Computed values

[r2SCAN] Pb-Pd-Bi compound PbPd₆Bi (space group Cmmm, #65), chemically ordered, P4/mmm: lattice parameter a = 5.782 Å, b = 5.783 Å, c-axis lattice parameter = 8.156 Å, theoretical density = 12.84 g/cm^3, average nearest-neighbor distance = 2.882 Å
[r2SCAN] Ti-Co-Ir compound Ti₂Co₃Ir (space group R3̄m, #166): lattice parameter a = 4.690 Å, c-axis lattice parameter = 12.14 Å, theoretical density = 10.02 g/cm^3, average nearest-neighbor distance = 2.500 Å, smallest first-neighbour distance of titanium = 2.764 Å, maximum distance from Ti to its first-shell neighbors = 2.929 Å
[rev-vdW-DF2] β-SnSe (space group Cmcm, #63): lattice parameter a = 4.264 Å, b = 11.76 Å, c-axis lattice parameter = 4.273 Å, theoretical density = 6.129 g/cm^3, average nearest-neighbor distance = 2.741 Å, closest interatomic contact involving tin = 2.741 Å [measured: SnSe (orthorhombic distorted rock salt, Pnma): density 6.18 g/cm³ (300 K)]
[r2SCAN+D3(BJ)] C₉H₅N (space group P1̄, #2), at 1 GPa: lattice parameter a = 3.630 Å, b = 8.559 Å, c-axis lattice parameter = 10.09 Å, theoretical density = 1.407 g/cm^3, average nearest-neighbor distance = 1.147 Å, smallest first-neighbour distance of carbon = 1.080 Å
[r2SCAN+D3(BJ)] As2 B7 In1 P6 (space group P3m1, #156), +1.6% biaxial strain parallel to (0001): lattice parameter a = 3.227 Å, c-axis lattice parameter = 24.76 Å, theoretical density = 3.912 g/cm^3, average nearest-neighbor distance = 2.029 Å, smallest first-neighbour distance of phosphorus = 1.948 Å, maximum distance from P to its first-shell neighbors = 1.981 Å
[r2SCAN] Li14MnCuO9 (space group P3), +2% biaxial strain in the (0001) plane: lattice parameter a = 5.862 Å, c-axis lattice parameter = 7.816 Å, theoretical density = 2.567 g/cm^3, average nearest-neighbor distance = 1.916 Å, maximum distance from Li to its first-shell neighbors = 2.526 Å, strain along the (0001) plane normal = -1.521 %
[r2SCAN+rVV10] Re1 S2 Se2 Sn1 (space group Pm, #6), at 4 GPa: lattice parameter a = 5.361 Å, b = 3.389 Å, c-axis lattice parameter = 6.615 Å, theoretical density = 7.294 g/cm^3, average nearest-neighbor distance = 2.441 Å, average of the 6 shortest interatomic distances from the Re site = 2.438 Å
[r2SCAN] O8 Sb2 Sr3 (space group R3̄m, #166), -1% biaxial strain parallel to (0001): lattice parameter a = 5.875 Å, c-axis lattice parameter = 20.39 Å, theoretical density = 5.186 g/cm^3, average nearest-neighbor distance = 2.008 Å, smallest first-neighbour distance of antimony = 1.868 Å, maximum distance from Sb to its first-shell neighbors = 1.879 Å
[r2SCAN] Sc-Ir-Co-Ga compound Sc₂IrCoGa₄ (space group Amm2, #38): lattice parameter a = 6.591 Å, b = 4.086 Å, c-axis lattice parameter = 9.546 Å, theoretical density = 8.008 g/cm^3, average nearest-neighbor distance = 2.518 Å, smallest first-neighbour distance of iridium = 2.533 Å
[HSE06] CsPbBr3 (space group P4/mbm): lattice parameter a = 8.272 Å, c-axis lattice parameter = 6.034 Å, theoretical density = 4.663 g/cm^3, average nearest-neighbor distance = 3.158 Å, smallest first-neighbour distance of lead = 3.008 Å, maximum distance from Pb to its first-shell neighbors = 3.017 Å [measured: CsPbBr3 (orthorhombic, Pnma): density 4.87 g/cm³ (300 K)]
[r2SCAN] Ca1 P2 Pd4 Si2 Y1 (space group P4mm, #99), +3% [110] uniaxial strain: lattice parameter a = 4.147 Å, c-axis lattice parameter = 9.871 Å, theoretical density = 6.585 g/cm^3, average nearest-neighbor distance = 2.483 Å, smallest first-neighbour distance of calcium = 3.057 Å, maximum distance from Ca to its first-shell neighbors = 3.250 Å
[PBEsol] AlB2N2As (space group Imm2): lattice parameter a = 2.610 Å, b = 10.53 Å, c-axis lattice parameter = 4.316 Å, theoretical density = 4.245 g/cm^3, average nearest-neighbor distance = 1.810 Å
[r2SCAN] Al4Se4TeS (space group Pmm2), +1.5% biaxial strain in the (100) plane: lattice parameter a = 7.102 Å, b = 7.246 Å, c-axis lattice parameter = 11.18 Å, theoretical density = 3.369 g/cm^3, average nearest-neighbor distance = 2.377 Å, smallest first-neighbour distance of aluminum = 2.219 Å
[r2SCAN] manganese cobalt germanide Mn₂CoGe (space group F4̄3m, #216), at 16 GPa (remark: doubtful): lattice parameter a = 5.611 Å, theoretical density = 9.077 g/cm^3, average nearest-neighbor distance = 2.430 Å, smallest first-neighbour distance of cobalt = 2.430 Å, maximum distance from Co to its first-shell neighbors = 2.430 Å [measured: Mn2CoGe (F-43m) at ambient pressure: a = 5.8 Å (polycrystal, powder XRD)]
[HSE06] wurtz-stannite Cu₂CdSiS₄, +1.5% biaxial strain parallel to (010): lattice parameter a = 7.756 Å, b = 6.415 Å, c-axis lattice parameter = 6.361 Å, theoretical density = 4.154 g/cm^3, average nearest-neighbor distance = 2.243 Å, smallest first-neighbour distance of sulfur = 2.137 Å [measured: Cu2CdSiS4 (Pmn21): a = 7.6, b = 6.48, c = 6.25 Å (diffraction, on the paper's own axes); unstrained Cu2CdSiS4 (low-temperature, orthorhombic, Pmn21): density 4.2621 g/cm³ (X-ray density)]
[r2SCAN] Pd-Cu-Sn compound PdCu₂Sn₄ (space group R3̄m, #166): lattice parameter a = 4.280 Å, c-axis lattice parameter = 27.05 Å, theoretical density = 8.225 g/cm^3, average nearest-neighbor distance = 2.676 Å
[r2SCAN] Ta-Nb compound Ta₁₀Nb₃ (space group P1̄, #2), at 3 GPa: lattice parameter a = 5.453 Å, b = 5.467 Å, c-axis lattice parameter = 8.045 Å, theoretical density = 14.97 g/cm^3, average nearest-neighbor distance = 2.827 Å, smallest first-neighbour distance of niobium = 2.806 Å
[r2SCAN] Ag-In compound Ag₃In (space group I4/mmm, #139), -0.8% [001] uniaxial strain: lattice parameter a = 4.225 Å, c-axis lattice parameter = 8.223 Å, theoretical density = 9.918 g/cm^3, average nearest-neighbor distance = 2.948 Å, smallest first-neighbour distance of indium = 2.948 Å, maximum distance from In to its first-shell neighbors = 2.988 Å
[r2SCAN] titanium vanadium oxide Ti₃VO₈ (space group Immm, #71), -0.75% biaxial strain parallel to (100): lattice parameter a = 5.956 Å, b = 6.395 Å, c-axis lattice parameter = 6.426 Å, theoretical density = 4.376 g/cm^3, average nearest-neighbor distance = 1.932 Å, smallest first-neighbour distance of oxygen = 1.900 Å
[HSE06] Ga2 S1 Te2 (space group Imm2, #44), -1.5% biaxial strain parallel to (100): lattice parameter a = 4.154 Å, b = 11.82 Å, c-axis lattice parameter = 5.828 Å, theoretical density = 4.954 g/cm^3, average nearest-neighbor distance = 2.382 Å, strain along the (100) plane normal = 0.352 %
[r2SCAN] Nb-V-Pd-In compound Nb₂V₂PdIn (space group Cmm2, #35), -1.6% [010] uniaxial strain: lattice parameter a = 3.385 Å, b = 13.50 Å, c-axis lattice parameter = 8.530 Å, theoretical density = 8.670 g/cm^3, average nearest-neighbor distance = 2.665 Å, smallest first-neighbour distance of palladium = 2.682 Å
[r2SCAN] Ca-Ag-Bi compound CaAgBi (space group P6₃/mmc, #194): lattice parameter a = 4.839 Å, c-axis lattice parameter = 8.085 Å, theoretical density = 7.229 g/cm^3, average nearest-neighbor distance = 3.012 Å
[HSE06] lead zirconium oxide PbZrO₃ (space group P2₁/m, #11), -2.4% [010] uniaxial strain: lattice parameter a = 5.612 Å, b = 3.397 Å, c-axis lattice parameter = 7.272 Å, theoretical density = 8.355 g/cm^3, average nearest-neighbor distance = 2.127 Å, smallest first-neighbour distance of lead = 2.231 Å [measured: unstrained PbZrO3 (Pbam): density 8.3 g/cm³]
[r2SCAN] strontium calcium gold nitride SrCaAuN (space group Cmcm, #63): lattice parameter a = 3.700 Å, b = 18.98 Å, c-axis lattice parameter = 4.937 Å, theoretical density = 6.488 g/cm^3, average nearest-neighbor distance = 2.585 Å
[r2SCAN+D3(BJ)] C₇H₃IN₄ (space group P2₁, #4): lattice parameter a = 4.336 Å, b = 6.903 Å, c-axis lattice parameter = 13.22 Å, theoretical density = 2.285 g/cm^3, average nearest-neighbor distance = 1.262 Å, β (conventional cell) = 97.30 ° [measured: a = 4.325, b = 6.907, c = 13.398 Å (100 K, X-ray diffraction, on the paper's own axes)]
[HSE06+D3] S1 Se9 Zr5 (space group P3m1, #156), at 1.5 GPa: lattice parameter a = 3.732 Å, c-axis lattice parameter = 30.18 Å, theoretical density = 5.468 g/cm^3, average nearest-neighbor distance = 2.655 Å, smallest first-neighbour distance of selenium = 2.669 Å, maximum distance from Se to its first-shell neighbors = 2.683 Å
[HSE06] La1 N2 O1 Ta1 (space group Fmmm, #69), +1% biaxial strain parallel to (100): lattice parameter a = 7.842 Å, b = 8.082 Å, c-axis lattice parameter = 8.325 Å, theoretical density = 9.161 g/cm^3, average nearest-neighbor distance = 2.147 Å, smallest first-neighbour distance of oxygen = 2.022 Å
[r2SCAN] hafnium titanium nickel antimonide Hf₂Ti₄NiSb (space group Pm, #6): lattice parameter a = 5.187 Å, b = 5.163 Å, c-axis lattice parameter = 5.251 Å, theoretical density = 8.607 g/cm^3, average nearest-neighbor distance = 2.583 Å, β (conventional cell) = 90.29 °
[HSE06] sodium silver aluminum fluoride NaAg₂AlF₆ (space group Fm3̄m, #225), at 1.5 GPa: lattice parameter a = 7.942 Å, theoretical density = 5.034 g/cm^3, average nearest-neighbor distance = 2.040 Å, smallest first-neighbour distance of fluorine = 1.800 Å, maximum distance from F to its first-shell neighbors = 1.800 Å, volume strain ε_V = -2.170 %
[r2SCAN] As1 Bi2 N1 Zn6 (space group Fm3̄m, #225): lattice parameter a = 9.115 Å, theoretical density = 7.886 g/cm^3, average nearest-neighbor distance = 2.332 Å
[HSE06+D3] Cl2 O1 Se1 (space group P2₁/m, #11) (remark: doubtful: two programs disagree under rev-vdW-DF2): lattice parameter a = 4.548 Å, c-axis lattice parameter = 4.436 Å
[r2SCAN] vacancy-ordered double perovskite Rb₂PtCl₆: lattice parameter a = 9.987 Å, theoretical density = 3.859 g/cm^3, average nearest-neighbor distance = 2.602 Å, smallest first-neighbour distance of platinum = 2.335 Å, maximum distance from Pt to its first-shell neighbors = 2.335 Å [measured: a = 9.88 Å (K2PtCl6 type), density 3.94 g/cm³ (290.65 K)]